Gd$_{3}$CuO$_{6}$ (P$\bar{1}$); r²SCAN; formation energy from the elements -2.97 eV per atom
K2PbS2O8 (R-3m); LDA; formation energy from the elements -2.06 eV per atom
PtSi (P4/nmm); r²SCAN; formation energy from the elements -0.62 eV per atom [measured: PtSi (Pnma): formation enthalpy = -120 kJ/mol (298.15 K)]
ordered PbS$_{0.2}$Se$_{0.8}$ (I4/mmm); r²SCAN; formation energy from the elements -0.68 eV per atom
Hf2S2SeTe (P3m1); TM (remark: doubtful: it includes the strain energy of another functional's geometry); formation energy from the elements -1.39 eV per atom
SrYO4 (Cm); r²SCAN; formation energy from the elements -2.50 eV per atom
In$_{3}$AsSb$_{2}$ (P6$_{3}$mc); r²SCAN; formation energy from the elements -0.26 eV per atom
ScPtPdZn (I$\bar{4}$m2); MACE-MPA-0 (machine-learned potential); formation energy from the elements -0.90 eV per atom
MgBi$_{2}$O$_{6}$ (P$\bar{3}$1m); MS-PBEl; formation energy from the elements -1.07 eV per atom
RuRh$_{3}$ (Pmmm); rSCAN (remark: doubtful: it includes the strain energy of another functional's geometry); formation energy from the elements 0.02 eV per atom
Pt$_{5}$CdP (P4/mmm); MACE-MPA-0 (machine-learned potential); formation energy from the elements -0.36 eV per atom
Cd$_{3}$S$_{2}$Se (C2/c); r²SCAN+rVV10; formation energy from the elements -0.75 eV per atom
LuAuSSe (R$\bar{3}$m); LDA; formation energy from the elements -1.07 eV per atom
Ca$_{2}$AuGa$_{3}$ (Cm); LDA (remark: doubtful: it includes the strain energy of another functional's geometry); formation energy from the elements -0.68 eV per atom
HfMoSn$_{2}$S$_{8}$ (C2/m); optB88-vdW (remark: doubtful: it includes the strain energy of another functional's geometry); formation energy from the elements -0.83 eV per atom
HfTi2O6 (P-31m); r²SCAN; formation energy from the elements -3.45 eV per atom